compound; space group; system; method; remark; result; expt.
hafnium titanium oxide (HfTi3O8); Cmmm; +1% biaxial strain in (001), no Poisson relaxation; GFN1-xTB (tight binding); -; calculated band gap 1.48 eV; -
LiV5Cu6O12; C2; -; PBE+U; -; net moment 0.33 μB/atom; -
lanthanum aluminum oxide (LaAlO3); R3m; -; r2SCAN; doubtful: it includes the strain energy of another functional's geometry; energy of formation -2.62 eV/atom; La2Al2O6 (R-3c): formation enthalpy = -3588 kJ/mol (298 K)
cubic perovskite RbZnF3; Pm-3m; -; r2SCAN; -; "density 4.982 g/cm³; mean distance to the nearest neighbour 2.224 Å; lattice constant a 4.107 Å; mean distance from the Zn site to its 6 nearest neighbours 2.054 Å"; a = 4.11 Å (cubic perovskite, low-temperature phase)
GeSb; P63/mmc; -; LDA; -; "density of states at the Fermi level 0.414 states/eV per atom; mean Fermi velocity 8.754 10⁵ m/s"; -
CoRu intermetallic; Pm-3m; at the lattice parameters of CoFe; RPBE; -; calculated band gap 0.00 eV; -
PtPb; P63/mmc; -; PBE; -; volume 23.2 Å³/atom; volume = 21.49 Å³/atom (diffraction)
magnesium cobalt oxide (MgCoO2); Pmn21; under biaxial strain of +1% in the (010) plane; PBEsol; -; "lattice constant a 3.262 Å; lattice constant b 5.541 Å; lattice constant c 5.159 Å; density 4.105 g/cm³; mean distance to the nearest neighbour 1.957 Å; shortest distance from O to its first shell of neighbours 1.951 Å"; -